Computed values

Co<sub>4</sub>ZrSrAs<sub>4</sub> (C2/m), spin-polarized, FM
functional: WC
calculated band gap E<sub>g</sub>: 0.00 eV

ordered Ge<sub>2.5</sub>Si<sub>0.5</sub>N<sub>4</sub> (F-43m)
functional: GGA-PBEsol
average volume per atom: 9.7 Å³/atom

8H-zinc sulfide (P6<sub>3</sub>mc), -1.6% equibiaxial strain in (0001)
functional: PET-OMAD-S (machine-learned potential)
E(ε) − E(0): 4.910 meV per atom
mean in-plane stress σ<sub>∥</sub> (positive = tensile): -2.607 GPa

Ni<sub>3</sub>Fe<sub>5</sub> (Cmmm)
functional: r²SCAN
net spin moment: 1.88 μ_B/atom
observed: Fe0.625Ni0.375 (alloy): saturation moment per atom = 1.914 μB (2 K, mean moment, mainly fcc)

RuTi (R-3m)
functional: DFT-LDA
DOS within ~0.2 eV of E<sub>F</sub>: 0.801 states/eV per atom
Fermi-surface average of v<sub>F</sub>: 5.262 10⁵ m/s

ordered LiTa<sub>0.5</sub>Nb<sub>0.5</sub>O<sub>3</sub> (R3), pressurized to 4 GPa
functional: DFT-LDA
mean electronic dielectric constant ε<sub>∞</sub>: 5.404
directionally averaged long-wavelength refractive index: 2.325
signed birefringence (n<sub>ε</sub> − n<sub>ω</sub>): 0.011

ordered HgSe<sub>0.5</sub>Te<sub>0.5</sub> (P-4m2)
functional: GGA-PBE
average volume per atom: 34.1 Å³/atom

cubic perovskite cesium germanium bromide
functional: r²SCAN
conduction-band effective mass: 0.13 m_0

Mn3Fe3Ge2 (P-6m2), -3% uniaxial strain along [0001]
functional: GGA-PBEsol
lattice parameter along the a axis: 5.136 Å
lattice parameter c: 3.960 Å
volumetric mass density: 8.768 g/cm3
mean NN distance: 2.456 Å
shortest Mn nearest-neighbour distance: 2.439 Å
longest Mn–X distance (X = first-shell neighbor): 2.678 Å

Os<sub>4</sub>LaP<sub>12</sub> (Im-3), using the LaOs<sub>4</sub>As<sub>12</sub> cell parameters
functional: GGA-PBE
calculated band gap E<sub>g</sub>: 0.00 eV
observed: unstrained Os4LaP12 (filled skutterudite, Im-3): band gap = 0 eV (a metal, no gap)

Au4O3S3 (C2), +3% biaxial strain in the (001) plane
functional: vdW-DF-C09
remark: doubtful: the gap is so narrow that the bands may be crossed or inverted
calculated minimum direct band gap: 0.577 eV

Ti<sub>2</sub>NbHfSi<sub>4</sub> (Pmmm)
functional: r²SCAN
longest Si–X distance (X = first-shell neighbor): 2.997 Å

ordered Sb<sub>2</sub>Se<sub>1.5</sub>Te<sub>1.5</sub>, ultrathin sheet, biaxially strained in plane by -1.5%
functional: GGA-PBE
mean NN distance: 2.880 Å
vertical distance between the top and bottom atoms: 7.716 Å
shortest Te nearest-neighbour distance: 2.982 Å
longest Te–X distance (X = first-shell neighbor): 3.141 Å

ordered Rb<sub>0.5</sub>Li<sub>0.5</sub>TaO<sub>3</sub> (Amm2)
functional: GGA-PBE
average volume per atom: 13.1 Å³/atom

Al3B5N8 (Imm2)
functional: vdW-DF-C09
conduction-band effective mass: 0.84 m_0

PdGeO<sub>2</sub> (R-3m), -1.2% equibiaxial strain in (0001)
functional: GGA-PBEsol
calculated band gap E<sub>g</sub>: 0.00 eV

aluminum antimonide (F-43m), under biaxial strain of +1.6% in the (001) plane, other dimensions fixed
functional: GW (G0W0@PBE)
calculated band gap E<sub>g</sub>: 1.65 eV
observed: unstrained AlSb (F-43m): band gap = 1.58 eV (indirect)

Cr6RuRhN2 (P4/mmm)
functional: SevenNet-l3i5 (machine-learned potential)
formation energy: -0.31 eV/atom

sodium sulfide (P6<sub>3</sub>/mmc), pressurized to 2 GPa
functional: HSE06@PBE
calculated minimum direct band gap: 2.849 eV

CuGaI4 (I-4), +1.5% biaxial strain in the (001) plane
functional: GGA-PBE
remark: doubtful
conduction-band effective mass: 0.79 m_0

HfGeSiN4 (Cm), +2.4% biaxial strain in the (001) plane, other dimensions held
functional: GGA-PBE
remark: doubtful
E(ε) − E(0): 17.29 meV per atom

B2 cobalt aluminide
functional: DFT-LDA
compression modulus: 205 GPa
observed: bulk modulus = 162 GPa (CsCl type)

ordered In<sub>0.5</sub>Ga<sub>0.5</sub>S, ultrathin sheet, using the InGaSe<sub>2</sub> cell parameters
functional: PBE0@PBE
remark: doubtful
VBM depth below vacuum: 6.99 eV

lead metaantimonate (R3)
functional: r²SCAN+rVV10
compression modulus: 59 GPa

rock-salt ScN (Fm-3m), at 20 GPa
functional: DFT-LDA
average volume per atom: 10.0 Å³/atom
observed: ScN (Fm-3m) at ambient pressure: volume = 11.46 Å³/atom (diffraction)

α-BiB3O6 (C2), -2.4% uniaxial strain along [001]
functional: PET-OMAD-S (machine-learned potential)
average volume per atom: 11.4 Å³/atom
observed: unstrained BiB3O6 (C2): volume = 11.13 Å³/atom (diffraction)

AlCuIr (Fmmm)
functional: DFT-LDA
remark: doubtful: it includes the strain energy of another functional's geometry
formation energy: -0.04 eV/atom

ordered PbS<sub>0.4</sub>Se<sub>0.4</sub>Te<sub>0.2</sub> (Amm2)
functional: GGA-PBEsol
remark: doubtful: the gap is so narrow that the bands may be crossed or inverted
calculated band gap E<sub>g</sub>: 0.12 eV

TiSc<sub>2</sub>SrO<sub>6</sub> (R32)
functional: revPBE
remark: doubtful
orientationally averaged effective hole mass (harmonic average): 1.679 m_0

Ga<sub>2</sub>B<sub>2</sub>N<sub>3</sub>P (Pmm2)
functional: rev-vdW-DF2
average volume per atom: 13.7 Å³/atom

Sb<sub>2</sub>SeTe<sub>2</sub>, ultrathin sheet
functional: HSEsol
remark: doubtful: the step to a band edge, which was taken from another method's bands, may not hold here
calculated band gap E<sub>g</sub>: 1.16 eV

Ca2LaFeO6 (R-3), on the lattice of Sr2LaFeO6
functional: GGA-PBE
remark: doubtful
calculated band gap E<sub>g</sub>: 0.72 eV